| formula | symmetry | system | functional | remark | result | experiment |
|---|---|---|---|---|---|---|
| marcasite-type nickel diantimonide | - | neutral native antimony interstitial, 24-atom host supercell | SCAN | - | mean density of states in a window of roughly ±0.4 eV centred on E_F 0.434 states/eV per atom | - |
| orthorhombic ordered W0.8Mo0.2(0 1 0) surface | Fmmm | 4.5 Å slab | DFT (PBE) | doubtful: it includes the strain energy of another functional's geometry | surface energy σ 3.05 J/m² | - |
| rutile tungsten dioxide(1 0 0) surface | - | 7.5 Å slab | DFT (PBE) | - | surface energy σ 1.55 J/m² | - |
| tetragonal SrLaCuO4(1 0 0) surface | I4mm | 5.7 Å slab | DFT-LDA | doubtful | mean density of states in a window of roughly ±0.2 eV centred on E_F 0.361 states/eV per atom | - |
| rock-salt lithium chloride(0 0 1) surface | - | 15.4 Å slab | DFT (PBEsol) | - | surface energy σ 0.18 J/m² | - |
| B1 zinc oxide(0 0 1) surface | - | 8.5 Å slab | PET-OMat-S (machine-learned potential) | - | surface energy σ 0.57 J/m² | - |
| PtTe2 | P-3m1 | (10-10) surface, 14.0 Å film | CHGNet 0.3.0 (machine-learned potential) | - | surface energy σ 0.36 J/m² | - |
| MnFePdNi | P4mm | (110) surface, 3.8 Å film | PW91 | - | magnetic moment per atom 2.05 μB per atom | - |
| MgZr | R-3m | (11-20) surface, 10.6 Å film | WC | doubtful: it includes the strain energy of another functional's geometry | surface energy σ 1.44 J/m² | - |
| hexagonal ordered Si0.5Sn0.5(10-10) surface | P63mc | H-terminated 11.0 Å slab | DFT (PBEsol) | - | valence band maximum below the vacuum level 4.43 eV | - |
| InGa2Al2As5 | I-4m2 | (100) surface, 8.1 Å film | DFT (PBEsol) | - | surface energy σ 0.68 J/m² | - |
| cubic Mo4GaS8(0 0 1) surface | - | 14.5 Å slab | DFT (PBEsol) | - | vacuum work function 5.02 eV | - |
| rhombohedral InScZnO4 | R3m | neutral missing zinc atom, 49-atom host supercell | rev-vdW-DF2 | - | M_tot per cell 1.999 Bohr magnetons; maximum local spin moment 0.238 Bohr magnetons | - |
| rhombohedral MgZrSb2(11-20) surface | R-3m | 8.1 Å slab | DFT (PBE) | - | vacuum work function 4.23 eV | - |
| inverse perovskite Sr3SnO | - | phosphorus replacing tin, substitution level 1/7 | r2SCAN meta-GGA | - | substitution energy E_sub 0.38 eV | - |
| monoclinic ordered Ge0.5Si2.5N4 | Pm | carbon replacing nitrogen (site 7 of 8), substitution level 1/16 | DFT (PBEsol) | - | substitution energy E_sub 3.73 eV | - |
| orthorhombic In2GaP3(1 0 0) surface | Imm2 | 6.0 Å slab | DFT-LDA | - | surface energy σ 0.87 J/m² | - |
| cubic SnPb3Se4 | Pm-3m | - | r2SCAN meta-GGA | - | volume per atom 29.0 A^3/atom | - |
| monoclinic ordered GeS0.2Te0.8 | Cm | - | r2SCAN meta-GGA | doubtful: it includes the strain energy of another functional's geometry | ΔE_f -0.03 eV per atom | - |
| BiIr2NbS8 | - | neutral missing iridium atom (site 2 of 2) in a sheet, 36-atom host supercell | DFT-LDA | - | electron affinity (EA) 5.78 eV | - |
| hexagonal cadmium selenide | - | neutral missing selenium atom, cadmium-rich, 36 atoms/cell | RPBE | - | E_form 1.61 eV | - |
| CuAl5S8 thiospinel | - | neutral missing sulfur atom (next to 3 Al and 1 Cu), 28-atom supercell, referenced to the pure elements | PET-OMat-S (machine-learned potential) | - | E_form 3.80 eV | - |
| HfZr3O8 | I-42m | - | WC | - | calculated VBM–CBM gap 4.10 eV | - |
| Al2NP | R3m | (11-20) surface, 3.4 Å film | PBEsol+D3(BJ) | - | valence band maximum below the vacuum level 5.93 eV | - |
| monoclinic ordered Sn0.25Ge0.75Te | Cm | - | DFT (PBEsol) | - | volume per atom 27.2 A^3/atom | - |
| tetragonal Al3PAs2 | I-4m2 | - | DFT (PBEsol) | - | bulk modulus 77 GPa | - |
| triclinic La3SiI5(0 1 0) surface | P-1 | 8.7 Å slab | HSE06 hybrid DFT | - | valence band maximum below the vacuum level 4.22 eV | - |
| monoclinic Hf2ZrTi3N6 | P2/m | sulfur replacing nitrogen (next to 1 Hf, 4 Ti and 1 Zr), dopant: S, 16.7% | rSCAN | - | mean density of states in a window of roughly ±0.4 eV centred on E_F 0.446 states/eV per atom | - |
| monoclinic barium disulfide(0 1 0) surface | C2/c | 4.8 Å slab | DFT (PBE) | - | average nearest-neighbor distance 2.433 Å; slab thickness between the outermost nuclei 2.987 Å; smallest interatomic separation 2.115 Å | - |
| PdSi | Pmmn | - | DFT (PBEsol) | - | volume per atom 14.0 A^3/atom | PdSi (Pnma): volume = 14.51 Å³/atom (diffraction) |
| monoclinic Hf2CN(0 1 0) surface | C2/m | 4.9 Å slab | PET-OMat-S (machine-learned potential) | - | surface energy σ 3.20 J/m² | - |
| Al4Sb3As | P-43m | neutral Sb-on-Al antisite, 32-atom cell, from the pure elements | TPSS | doubtful: it includes the strain energy of another functional's geometry | E_form 1.68 eV | - |